Computed values

MgCdTi2O6 [R3] (+2.4% uniaxial strain along [1-100]) was studied in PBE, where its lattice constant c equals 14.38 Å, its density equals 4.776 g/cm³, its mean distance to the nearest neighbour equals 1.941 Å, its shortest distance from Cd to its first shell of neighbours equals 2.221 Å, its longest distance from Cd to its first shell of neighbours equals 2.493 Å and its mean transverse strain equals -0.750 %.
Within PBE, zinc germanium nitride [P3m1, #156] (+1.6% (10-10) biaxial strain) is found to have a lattice constant c of 5.445 Å, a density of 5.629 g/cm³, a mean distance to the nearest neighbour of 1.898 Å, a shortest distance from Zn to its first shell of neighbours of 1.996 Å, a longest distance from Zn to its first shell of neighbours of 2.163 Å and a strain normal to the (10-10) plane of -1.064 %.
TaMoS4 [P-3m1, #164] (+1.6% (10-10) biaxial strain) was studied in PBE+D3(BJ), where its lattice constant c equals 24.40 Å, its density equals 6.051 g/cm³, its mean distance to the nearest neighbour equals 2.429 Å, its shortest distance from Mo to its first shell of neighbours equals 2.411 Å, its longest distance from Mo to its first shell of neighbours equals 2.428 Å and its strain normal to the (10-10) plane equals -0.547 %.
Cu2CdSnO4 [P-3m1, #164] (+1% (10-10) biaxial strain) was studied in PBEsol, where its lattice constant c equals 11.60 Å, its density equals 6.009 g/cm³, its mean distance to the nearest neighbour equals 1.905 Å, its shortest distance from Cd to its first shell of neighbours equals 2.268 Å, its longest distance from Cd to its first shell of neighbours equals 2.284 Å and its strain normal to the (10-10) plane equals -1.207 %.
Within PBE, barium monoferrite (BaFe2S4) [I4/m, #87] (uniaxial strain ∥ [100]: +2%) is found to have a lattice constant c of 5.210 Å, a density of 3.966 g/cm³, a mean distance to the nearest neighbour of 2.362 Å, a shortest distance from S to its first shell of neighbours of 2.203 Å, a longest distance from S to its first shell of neighbours of 2.207 Å and a mean transverse strain of -0.631 %. Measurements on unstrained BaFe2S4 (β, I4/m) find a = 7.678, c = 5.292 Å.
Within PBEsol, HfNbTi2O8 [P422, #89] (-2.4% (100) biaxial strain) is found to have a lattice constant c of 4.722 Å.
ordered InTe0.6S0.4 [I4/mmm, #139] (uniaxial strain ∥ [100]: -1.5%) was studied in PBEsol, where its lattice constant c equals 29.76 Å, its density equals 6.407 g/cm³, its mean distance to the nearest neighbour equals 2.847 Å, its shortest distance from In to its first shell of neighbours equals 2.651 Å and its mean transverse strain equals 0.565 %.
WSeTe [P-6m2, #187] was studied in rev-vdW-DF2 (remark: doubtful), where its lattice constant c equals 13.62 Å.
Within PBE, CoCuAl2 [R3m, #160] (+3% (10-10) biaxial strain) is found to have a lattice constant c of 25.44 Å, a density of 5.290 g/cm³, a mean distance to the nearest neighbour of 2.527 Å, a shortest distance from Al to its first shell of neighbours of 2.461 Å, a longest distance from Al to its first shell of neighbours of 2.951 Å and a strain normal to the (10-10) plane of -2.991 %.
Within PBEsol, Fe5Pt3Ni2 [P4/mmm, #123] (-1.5% (100) biaxial strain) is found to have a lattice constant c of 17.68 Å, a density of 13.38 g/cm³, a mean distance to the nearest neighbour of 2.526 Å, a shortest distance from Ni to its first shell of neighbours of 2.455 Å, a longest distance from Ni to its first shell of neighbours of 2.659 Å and a strain normal to the (100) plane of 1.057 %.
Within r2SCAN, defect chalcopyrite cadmium gallium selenide (+2% (110) biaxial strain) is found to have a lattice constant c of 11.03 Å, a density of 5.023 g/cm³, a mean distance to the nearest neighbour of 2.463 Å, a shortest distance from Cd to its first shell of neighbours of 2.665 Å, a longest distance from Cd to its first shell of neighbours of 2.684 Å and a strain normal to the (110) plane of -1.296 %. Measurements on unstrained CdGa2Se4 (defect chalcopyrite, I-4) find a = 5.743, c = 10.73 Å (298 K) and a density of 5.32 g/cm³.
WC-type niobium nitride (-1.2% (10-10) biaxial strain) was studied in PBEsol, where its lattice constant c equals 2.821 Å, its density equals 8.482 g/cm³, its mean distance to the nearest neighbour equals 2.197 Å, its shortest distance from Nb to its first shell of neighbours equals 2.197 Å, its longest distance from Nb to its first shell of neighbours equals 2.209 Å and its strain normal to the (10-10) plane equals 0.753 %. Measurements on unstrained NbN (WC type, P-6m2) find a = 2.95, c = 2.772 Å (N-deficient, NbN0.80-NbN0.90). Measurements on unstrained NbN (hexagonal) find a density of 8.43 g/cm³.
HCl [I4mm] (at 3 GPa) was studied in r2SCAN+D3(BJ), where its lattice constant c equals 4.869 Å, its density equals 1.974 g/cm³, its mean distance to the nearest neighbour equals 1.284 Å, its shortest distance from Cl to its first shell of neighbours equals 1.284 Å and its longest distance from Cl to its first shell of neighbours equals 1.284 Å. In the lab, HCl (cubic, Fm-3m) at ambient pressure shows a density of 1.469 g/cm³ (107 K).
Sn2Si4C5Ge [P3m1, #156] (+3.6% (10-10) biaxial strain) was studied in r2SCAN, where its lattice constant c equals 17.51 Å, its density equals 4.608 g/cm³, its mean distance to the nearest neighbour equals 2.005 Å, its shortest distance from C to its first shell of neighbours equals 1.894 Å, its longest distance from C to its first shell of neighbours equals 2.293 Å and its strain normal to the (10-10) plane equals -1.739 %.
Within r2SCAN, BaTiSi3O9 [P-6c2, #188] (+1% (10-10) biaxial strain) is found to have a lattice constant c of 9.906 Å, a density of 3.606 g/cm³, a mean distance to the nearest neighbour of 1.727 Å, a shortest distance from Ba to its first shell of neighbours of 2.776 Å, a longest distance from Ba to its first shell of neighbours of 2.804 Å and a strain normal to the (10-10) plane of -0.776 %. Experimentally, unstrained BaTiSi3O9 (benitoite, P-6c2) has a = 6.64, c = 9.795 Å and a density of 3.67 g/cm³ (single crystal, natural gem, given as specific gravity).
CdSnTe2 [P4mm, #99] was studied in rev-vdW-DF2 (remark: doubtful), where its lattice constant c equals 4.066 Å.
Within PBE+D3(BJ), AuBr [P42/ncm] (-4.5% uniaxial strain along [100]) is found to have a lattice constant c of 12.48 Å, a density of 8.495 g/cm³, a mean distance to the nearest neighbour of 2.491 Å, a shortest distance from Br to its first shell of neighbours of 2.491 Å, a longest distance from Br to its first shell of neighbours of 2.491 Å and a mean transverse strain of 1.861 %. When unstrained AuBr (P42/ncm) is measured, a = 4.296, c = 12.146 Å (diffraction). When unstrained AuBr (tetragonal) is measured, the density is 8.2 g/cm³ (298 K).
ordered SrZr0.5Ti0.5O3 [I4/m, #87] (+1.5% (110) biaxial strain) was studied in PBE, where its lattice constant c equals 8.279 Å, its density equals 5.066 g/cm³, its mean distance to the nearest neighbour equals 2.134 Å, its shortest distance from Zr to its first shell of neighbours equals 2.088 Å, its longest distance from Zr to its first shell of neighbours equals 2.123 Å and its strain normal to the (110) plane equals -0.860 %.
Within PBE, Sr3Ru2O7 [I4/mmm] (-1% uniaxial strain along [100]) is found to have a lattice constant c of 20.50 Å, a density of 5.984 g/cm³, a mean distance to the nearest neighbour of 2.130 Å, a shortest distance from Sr to its first shell of neighbours of 2.456 Å, a longest distance from Sr to its first shell of neighbours of 2.809 Å and a mean transverse strain of 0.197 %. As measured, unstrained Sr3Ru2O7 (body-centred tetragonal, n=2 Ruddlesden-Popper, I4/mmm) has a = 3.89, c = 20.732 Å (single crystal).
Within PBE, K3Cl2Br [P-3m1, #164] (-2% (0001) biaxial strain) (remark: doubtful) is found to have a lattice constant c of 7.292 Å and a longest distance from Br to its first shell of neighbours of 3.646 Å.
wurtzite GaSb [P63mc] (-3% biaxial strain in the (10-10) plane) was studied in PBEsol, where its lattice constant c equals 6.884 Å, its density equals 5.812 g/cm³, its mean distance to the nearest neighbour equals 2.603 Å, its shortest distance from Sb to its first shell of neighbours equals 2.603 Å, its longest distance from Sb to its first shell of neighbours equals 2.631 Å and its strain normal to the (10-10) plane equals 1.969 %. In the lab, unstrained GaSb (zincblende, F-43m) shows a density of 5610 kg/m³ (298 K).
Within PBEsol, LaGaTe2H2 [Pmm2, #25] (remark: doubtful) is found to have a lattice constant c of 7.812 Å.
ScLuO3 [R-3c, #167] was studied in PBEsol (remark: doubtful), where its lattice constant c equals 14.29 Å.
Within PBE, Fe3Co [R-3m, #166] (uniaxial strain ∥ [11-20]: -0.5%) is found to have a lattice constant c of 24.24 Å, a density of 8.743 g/cm³, a mean distance to the nearest neighbour of 2.462 Å, a shortest distance from Co to its first shell of neighbours of 2.471 Å, a longest distance from Co to its first shell of neighbours of 2.493 Å and a mean transverse strain of 0.119 %.